We ran r²SCAN+D3(BJ) on SnVS3Se (space group P3m1) and found that its volume is 21 Å3/atom.
When Pb5SnTe6 (space group No. 164) is calculated with r2SCAN, the isotropic average of the lattice thermal conductivity tensor at 300 K is 0.808 W/m-K, the 300 K lattice thermal conductivity (LTC) transverse to the c axis is 0.791 W/m-K, the c-axis component of the lattice thermal conductivity tensor at 300 K is 0.843 W/m-K and the average lattice thermal conductivity of the isotopically pure crystal at 300 K is 0.810 W/m-K.
When Nb6Mn4CoPd (space group No. 139) is calculated with r2SCAN, the net spin moment is 0.7 μB/atom.
When Ti2CoAl2 (space group No. 107) is calculated with HSE06, the volume is 14 Å3/atom.
We ran HSE06 on Si5CGe4 (space group R3m) (-1% uniaxial strain along [0001]) and found that its theoretical energy gap is 0.0 eV.
We ran HISS+SOC on wurtzite ZnTe and found that its theoretical energy gap is 2.3 eV. Experimentally, ZnTe (P63mc) has a band gap of 2.3 eV (nanostructure, micro-photoluminescence of single nanowires at room temperature).
We ran HSE06 on NbOs3 (space group No. 221) and found that its near-Fermi-level density of states (DOS, window half-width ≈ 0.2 eV) is 0.806 states/eV per atom and its average Fermi velocity is 6.217 10⁵ m/s.
When Ta3NbCo4Ge4 (space group No. 215) is calculated with MACE-MPA-0+D3(BJ) (machine-learned potential), the volume is 15 Å3/atom.
When BaHfBi2O8 (space group No. 12) is calculated with MACE-MPA-0 (machine-learned potential), the GH is 27.75 GPa, the polycrystalline Young's modulus (Hill) is 70.27 GPa, the isotropic Poisson ratio (VRH) is 0.266, the aggregate compressional wave velocity VP is 3.481 km s⁻¹, the vt (polycrystal) is 1.966 km s⁻¹ and the Debye temperature ΘD from the average sound velocity is 255.2 K.
We ran HSE06 on Ti5MoCo4 (space group No. 123) and found that its enthalpy of formation is -0.1 eV atom⁻¹.
We ran r2SCAN on W4SiGe7 (space group No. 44) and found that its enthalpy of formation is 0.1 eV atom⁻¹.
We ran HISS on CaAgCuSi2 (space group No. 119) (at a pressure of 4.5 GPa) and found that its theoretical energy gap is 0.0 eV.
When RbIO3 (space group R3c) is calculated with r2SCAN, the density is 4.618 g cm⁻³, the mean nearest-neighbour distance is 2.072 Å, the a-axis lattice constant is 6.404 Å and the mean distance d_avg of the 6 nearest atoms from the Rb site is 3.158 Å. In the lab, RbIO3 (R3m) shows a density of 4.56 g/cm³.
We ran rVV10 on BN (space group No. 187) (remark: without LO-TO splitting) and found that its ω_max(Γ) is 1329 cm⁻¹. Experiment gives BN (hexagonal layered (h-BN), P63/mmc) a highest zone-centre phonon of 1365 cm⁻¹ (powder, Raman spectroscopy).
We ran r2SCAN on MgZn3Se2Te2 (space group No. 6) and found that its hole effective mass mh* harmonically averaged over directions is 0.274 m0.
When ZrWIr6 (space group No. 123) (lattice parameters set to TaWIr6 values) is calculated with r2SCAN, the near-Fermi-level density of states (DOS, window half-width ≈ 0.2 eV) is 0.332 states/eV per atom.
We ran r2SCAN on CsIrS2 (space group No. 160) and found that its volume is 23 Å3/atom.
We ran r²SCAN-L on GaPSSe3 (space group No. 1) and found that its theoretical energy gap is 1.7 eV.
When KInCl3 (space group No. 146) (+1% (0001) biaxial strain) is calculated with r2SCAN, the volume is 32 Å3/atom.
When ErNbSi (space group No. 129) is calculated with PBEsol, the near-Fermi-level density of states (DOS, window half-width ≈ 0.2 eV) is 3.036 states/eV per atom, the degree of spin polarisation around EF is -78.21 % and the largest single-site spin moment (m_max) is 2.514 μB.
When Ge5SiN8 (space group No. 216) (-1.5% (111) biaxial strain) is calculated with r2SCAN, the a-axis lattice constant is 8.068 Å, the density is 6.368 g cm⁻³, the mean nearest-neighbour distance is 1.862 Å, the minimum first-shell distance around N is 1.789 Å, the distance from nitrogen to the furthest atom in its first coordination sphere is 1.991 Å and the strain along the (111) plane normal is 0.461 %.
We ran r2SCAN on Nb3W2Mo (space group P2/m) (+0.75% uniaxial strain along [001]) and found that its volume is 17 Å3/atom.
We ran r²SCAN+SOC on HfTaIr2 (space group No. 6) and found that its near-Fermi-level density of states (DOS, window half-width ≈ 0.2 eV) is 0.551 states/eV per atom and its average Fermi velocity is 3.941 10⁵ m/s.
We ran mBJ on Al3PAs2 (space group No. 44) (remark: doubtful) and found that its CBM effective mass is 0.36 m0.
We ran SevenNet-0 (machine-learned potential) on Sc3Ru2Ni (space group P4/mmm) and found that its B0 is 119 GPa.
We ran r2SCAN on Cs4SnPbSb4 (space group I222) and found that its enthalpy of formation is -0.5 eV atom⁻¹.
We ran PET-OMat-S (machine-learned potential) on Pt2NiZn (space group No. 65) and found that its B0 is 192 GPa.
When LuInV2O8 (space group No. 82) is calculated with PBEsol, the low-frequency dielectric constant is 19.
We ran GW (G0W0 from r²SCAN) on GeSn3O8 (space group Pmmm) (on the lattice of HfSn3O8) and found that its theoretical energy gap is 1.8 eV.
We ran HSE06 on Cd4MgZnSe5Te (space group Cm) (-2% biaxial strain in the (001) plane) and found that its volume is 28 Å3/atom.
When MgZr3N (space group No. 47) (at a pressure of 4 GPa) is calculated with MACE-MPA-0 (machine-learned potential), the volume is 18 Å3/atom.
When Ge3Si7 (space group No. 44) (+0.5% uniaxial deformation along [010]) is calculated with Tersoff (force field), the E_strain is 0.228 meV atom⁻¹ and the applied uniaxial stress (σ > 0 for tension) is 0.712 GPa.